tetragonal PbTiO₃ by PBEsol → cell length a 3.874 angstrom, cell length c 4.197 angstrom, ρ 7.989 g/cm³, mean nearest-neighbour distance 1.998 angstrom, shortest bond length from Pb to its first coordination sphere 2.507 angstrom, d_max from Pb to its first coordination shell 2.782 angstrom [measured: a = 3.897 Å (tetragonal perovskite, ceramic, X-ray diffraction), density = 7.9 g/cm³ (single crystal)]
WMo₂ReS₈ (P3m1) by PBE+D3(BJ) → cell length a 3.149 angstrom, cell length c 24.01 angstrom, ρ 6.592 g/cm³, mean nearest-neighbour distance 2.400 angstrom
MoRuN2 (Cmc21), -2% biaxial strain in the (001) plane by PBE → cell length a 5.576 angstrom, b-axis length 9.560 angstrom, cell length c 5.899 angstrom, ρ 9.507 g/cm³, mean nearest-neighbour distance 2.046 angstrom, shortest bond length from Mo to its first coordination sphere 2.058 angstrom
Ga2Al2As3Bi (Pm), +3% biaxial strain in the (001) plane by PBE → cell length a 7.470 angstrom, b-axis length 4.314 angstrom, cell length c 7.210 angstrom, ρ 4.779 g/cm³, mean nearest-neighbour distance 2.545 angstrom, shortest bond length from Ga to its first coordination sphere 2.525 angstrom
In2GaAlS6 (P-6m2), at 1 GPa by PBE → cell length a 3.989 angstrom, cell length c 15.40 angstrom, ρ 4.057 g/cm³, mean nearest-neighbour distance 2.452 angstrom, shortest bond length from In to its first coordination sphere 2.672 angstrom, d_max from In to its first coordination shell 2.678 angstrom
Ga4P2AsSb (Amm2), -1.5% uniaxial strain along [100] by r2SCAN → cell length a 3.952 angstrom, b-axis length 8.030 angstrom, cell length c 11.44 angstrom, ρ 4.918 g/cm³, mean nearest-neighbour distance 2.415 angstrom, shortest bond length from Sb to its first coordination sphere 2.546 angstrom
HfZrTi₂O₈ (C222), -3% axial strain in the [010] direction by r2SCAN → cell length a 5.557 angstrom, b-axis length 9.811 angstrom, cell length c 5.557 angstrom, ρ 5.409 g/cm³, mean nearest-neighbour distance 1.976 angstrom, shortest bond length from Hf to its first coordination sphere 2.018 angstrom
Re₃B (Cmcm) by r2SCAN → cell length a 2.901 angstrom, b-axis length 9.351 angstrom, cell length c 7.282 angstrom, ρ 19.15 g/cm³, mean nearest-neighbour distance 2.230 angstrom, shortest bond length from Re to its first coordination sphere 2.215 angstrom [measured: a = 2.89, b = 9.313, c = 7.258 Å (diffraction, on the paper's own axes), density = 19.4 g/cm³]
Li₂MnF₅ (C2/c) by PBE+U → cell length a 10.15 angstrom, b-axis length 5.007 angstrom, cell length c 7.521 angstrom, angle β between the conventional lattice vectors a and c 111.9 ° [measured: a = 10.016, b = 4.948, c = 7.408 Å (on the paper's own axes)]
W₂MoO₉ (P4/mmm), external pressure of 6 GPa by PBE → cell length a 3.798 angstrom, cell length c 11.39 angstrom, ρ 6.142 g/cm³, mean nearest-neighbour distance 1.897 angstrom, shortest bond length from W to its first coordination sphere 1.899 angstrom, d_max from W to its first coordination shell 1.903 angstrom
LiMnO₂ (Fddd) by PBEsol → cell length a 7.895 angstrom, b-axis length 7.957 angstrom, cell length c 9.174 angstrom, ρ 4.328 g/cm³, mean nearest-neighbour distance 1.938 angstrom, shortest bond length from O to its first coordination sphere 1.900 angstrom [measured: LiMnO2 (orthorhombic, Pmmn): density = 4.2 g/cm³]
Cs2VO3F (Pnma) by PBE+U → cell length a 8.703 angstrom, b-axis length 6.635 angstrom, cell length c 11.50 angstrom
Sr2Pb2O3S (Fmm2), +1.6% biaxial strain in the (001) plane by rev-vdW-DF2 → cell length a 7.811 angstrom, b-axis length 10.67 angstrom, cell length c 8.207 angstrom, ρ 6.504 g/cm³, mean nearest-neighbour distance 2.483 angstrom, shortest bond length from S to its first coordination sphere 2.818 angstrom
InGa₃Se₂S₂ (P3m1), (0001) in-plane biaxial strain of -1.5% by PBE+D3(BJ) → cell length a 3.699 angstrom, cell length c 16.04 angstrom, ρ 4.772 g/cm³, mean nearest-neighbour distance 2.448 angstrom, shortest bond length from Ga to its first coordination sphere 2.380 angstrom, d_max from Ga to its first coordination shell 2.613 angstrom
CdZnO2 (P3m1) by PBE → cell length a 3.443 angstrom, cell length c 5.702 angstrom, ρ 5.951 g/cm³, mean nearest-neighbour distance 2.050 angstrom, shortest bond length from O to its first coordination sphere 1.969 angstrom, d_max from O to its first coordination shell 2.234 angstrom
CuInO2 (R3m), -0.75% uniaxial strain along [11-20] by PBE → cell length a 3.489 angstrom, cell length c 16.36 angstrom, ρ 6.122 g/cm³, mean nearest-neighbour distance 2.065 angstrom, shortest bond length from In to its first coordination sphere 2.118 angstrom, d_max from In to its first coordination shell 2.141 angstrom
CsFeS₂ (Immm), (001) in-plane biaxial strain of -1.5% by PBE → cell length a 5.247 angstrom, b-axis length 7.111 angstrom, cell length c 12.63 angstrom, ρ 3.565 g/cm³, mean nearest-neighbour distance 2.543 angstrom, shortest bond length from Fe to its first coordination sphere 2.201 angstrom [measured: CsFeS2 (Immm): a = 5.42, b = 7.13, c = 11.92 Å (diffraction, on the paper's own axes); unstrained CsFeS2 (Immm): density = 3.64 g/cm³ (X-ray density, X-ray diffraction)]
Mg₂SnGeO₆ (R3) by PBE → cell length a 5.180 angstrom, cell length c 14.02 angstrom, ρ 5.137 g/cm³, mean nearest-neighbour distance 1.978 angstrom
NaNiMn₃O₈ (Cm) by PBE+U → cell length a 12.13 angstrom, b-axis length 3.853 angstrom, cell length c 6.323 angstrom, angle β between the conventional lattice vectors a and c 108.2 °
ZrTi2V2N5 (Immm), +0.5% biaxial strain in the (001) plane by PBE → cell length a 3.046 angstrom, b-axis length 4.327 angstrom, cell length c 15.00 angstrom, ρ 6.028 g/cm³, mean nearest-neighbour distance 2.098 angstrom, shortest bond length from Ti to its first coordination sphere 2.078 angstrom
beta-Ga2Se3 (Cc) by PBEsol → cell length a 6.664 angstrom, b-axis length 11.66 angstrom, cell length c 6.653 angstrom, ρ 5.109 g/cm³, mean nearest-neighbour distance 2.400 angstrom, angle β between the conventional lattice vectors a and c 108.9 ° [measured: a = 6.661, b = 11.652, c = 6.649 Å (X-ray powder diffraction, on the paper's own axes)]
Ni2GeSi (P21/m), at 8 GPa by PBE → cell length a 5.221 angstrom, b-axis length 3.357 angstrom, cell length c 5.646 angstrom, ρ 7.319 g/cm³, mean nearest-neighbour distance 2.290 angstrom, shortest bond length from Ni to its first coordination sphere 2.264 angstrom
TaNbO₄ (Pmmm), -1.2% axial strain in the [010] direction by r2SCAN → cell length a 2.904 angstrom, b-axis length 6.919 angstrom, cell length c 6.997 angstrom, ρ 7.980 g/cm³, mean nearest-neighbour distance 2.000 angstrom, shortest bond length from Ta to its first coordination sphere 1.978 angstrom
Sc₄InN₅ (R-3m), (0001) in-plane biaxial strain of +0.75% by PBEsol → cell length a 3.222 angstrom, cell length c 38.70 angstrom, ρ 5.221 g/cm³, mean nearest-neighbour distance 2.253 angstrom, shortest bond length from N to its first coordination sphere 2.232 angstrom, d_max from N to its first coordination shell 2.310 angstrom
TaNbCN (P-6m2), (0001) in-plane biaxial strain of +2% by PBEsol → cell length a 3.037 angstrom, cell length c 11.34 angstrom, ρ 10.99 g/cm³, mean nearest-neighbour distance 2.233 angstrom, shortest bond length from Nb to its first coordination sphere 2.233 angstrom, d_max from Nb to its first coordination shell 2.282 angstrom
Tl₆SiGeF₁₄ (Cmmm) by r2SCAN → cell length a 11.16 angstrom, b-axis length 11.17 angstrom, cell length c 5.907 angstrom, ρ 7.184 g/cm³, mean nearest-neighbour distance 2.144 angstrom, shortest bond length from Si to its first coordination sphere 1.700 angstrom
Ge₃Si₃N₈ (P-6), (0001) in-plane biaxial strain of -1% by PBEsol → cell length a 7.755 angstrom, cell length c 3.008 angstrom, ρ 4.391 g/cm³, mean nearest-neighbour distance 1.757 angstrom, shortest bond length from Ge to its first coordination sphere 1.817 angstrom, d_max from Ge to its first coordination shell 1.844 angstrom
Sn2Si3Ge5 (R3m) by PBE → cell length a 4.129 angstrom, cell length c 50.78 angstrom, ρ 4.551 g/cm³, mean nearest-neighbour distance 2.485 angstrom
Cu₂PbSnTe₅ (P3m1) by rev-vdW-DF2 → cell length a 4.129 angstrom, cell length c 16.75 angstrom, ρ 7.325 g/cm³, mean nearest-neighbour distance 2.823 angstrom
Mg3ZnO4 (P-6m2) by PBEsol → cell length a 3.485 angstrom, cell length c 8.460 angstrom, ρ 3.776 g/cm³, mean nearest-neighbour distance 2.012 angstrom
Ga₄TeSeS₂ (P3m1), -1% axial strain in the [1-100] direction by PBE+D3(BJ) → cell length a 3.750 angstrom, cell length c 15.77 angstrom, ρ 4.720 g/cm³, mean nearest-neighbour distance 2.441 angstrom, shortest bond length from Se to its first coordination sphere 2.474 angstrom, d_max from Se to its first coordination shell 2.481 angstrom
FePtNi₂ (Pmmm) by PBE → cell length a 2.642 angstrom, b-axis length 3.565 angstrom, cell length c 5.304 angstrom, ρ 12.24 g/cm³, mean nearest-neighbour distance 2.536 angstrom